formula	space group	case	expt.	method	remark	result
CoNiGe2Si2	R-3m	-	-	SevenNet-0 (machine-learned potential)	-	shear modulus (Hill average) 20.46 GPa; Young's modulus (Hill average) 58.38 GPa; elastic constant C11 164.2 GPa; elastic constant C12 119.8 GPa; elastic constant C13 118.8 GPa; elastic constant C33 154.8 GPa
HfS₂BrCl	P1, triclinic	-	-	HSE06+D3	-	density 4.671 g/cm³; mean distance to the nearest neighbour 2.372 Å; lattice constant a 6.517 Å; lattice constant b 6.757 Å; lattice constant c 7.308 Å; mean distance from Br to its 2 nearest neighbours 2.715 Å
chalcopyrite CdSnAs₂	-	-	band gap 0.26 eV	HISS	-	theoretical band gap 0.63 eV
Zr₃CuAl₃Sn₂	P6̄2m, hexagonal	-	-	r2SCAN+SOC	doubtful: it includes the strain energy of another functional's geometry	formation energy -0.47 eV per atom
tetragonal SiS2	I-42d	+1.5% uniaxial strain along [110]	unstrained SiS2 (I-42d): volume 21.34 Å³/atom (diffraction)	AM05	-	volume 22.4 Å³ per atom
Co4Ti3Mn	Im-3m	-	-	DFT-PBEsol	-	bulk modulus 191 GPa
ScPdIn₅	P4/mmm, tetragonal	-	-	DFT-r2SCAN	-	resistivity at 300 K 16.9 μΩ cm
SnSi₂	I4̄m2, tetragonal	(001) biaxial strain, ε = -1%	-	DFT-PBEsol	-	energy relative to the unstrained cell 1.988 meV/atom; mean in-plane stress, positive in tension -1.240 GPa
FeAuF₆	R3̄, rhombohedral	(101̄0) biaxial strain, ε = -0.8%	-	r2SCAN+rVV10	-	largest spin moment on one atom 4.005 μB; energy relative to the unstrained cell 0.362 meV/atom; mean in-plane stress, positive in tension -0.566 GPa
Sr₂CdPbS₄	P2/m, monoclinic	-	-	mBEEF	-	volume 26.0 Å³ per atom
CdY₂Ag	P4/mmm, tetragonal	+2.4% (001) biaxial strain, out-of-plane dimension fixed	-	mBEEF	-	density of states within about 0.2 eV of the Fermi level 0.710 states/eV per atom; mean Fermi velocity 4.121 10⁵ m/s; energy relative to the unstrained cell 11.17 meV/atom; mean in-plane stress, positive in tension 3.087 GPa
InI	Cmcm	-	-	DFT-PBEsol	-	theoretical band gap 0.88 eV
vacancy-ordered double perovskite Cs₂TeCl₆	-	-	volume 31.69 Å³/atom (diffraction)	OFR2	-	volume 30.6 Å³ per atom
Zr3TiN	Pm-3m	-	-	DFT-PBEsol	without LO-TO splitting	highest zone-center phonon frequency 541 cm⁻¹
NaZrO₃	C2/m, monoclinic	-	-	DFT-HSE06	-	highest zone-centre vibration of the computed cell 1019 cm⁻¹
CaGe₂Te₃	Immm, orthorhombic	-	-	DFT-PBEsol	without LO-TO splitting	highest zone-center phonon frequency 227 cm⁻¹
HfSn₂GeO₈	Immm, orthorhombic	-	-	DFT-r2SCAN	-	volume 11.5 Å³ per atom
Au₂Al	Fm3̄m, cubic	-	-	MACE-MPA-0 (machine-learned potential)	-	volume 19.0 Å³ per atom
Ta₂PdRh₃Al₂	I4mm, tetragonal	-	-	DFT-r2SCAN	-	volume 14.5 Å³ per atom
ZrIrGe	P6̄m2, hexagonal	-	-	optB88-vdW	-	formation energy -0.73 eV per atom
Co₄Ni₃Pt₃Cu₂	I4/mmm, tetragonal	-	-	PET-OMat-S (machine-learned potential)	-	formation energy -0.08 eV per atom
Ni₂PtAg₃Bi₆	R3̄, rhombohedral	-	-	r2SCAN+rVV10	-	volume 22.8 Å³ per atom
Na₂LiAsSe₄	I4̄, tetragonal	-	-	DFT-PBEsol	-	formation energy -0.67 eV per atom
ordered Hg₀.₅Cd₀.₅C₂N₂S₂	I4̄, tetragonal	uniaxial strain ∥ [100]: +1.5%	unstrained Hg0.5Cd0.5C2N2S2 (I-4): band gap 3.27 eV	SCAN0	-	theoretical smallest direct gap 4.609 eV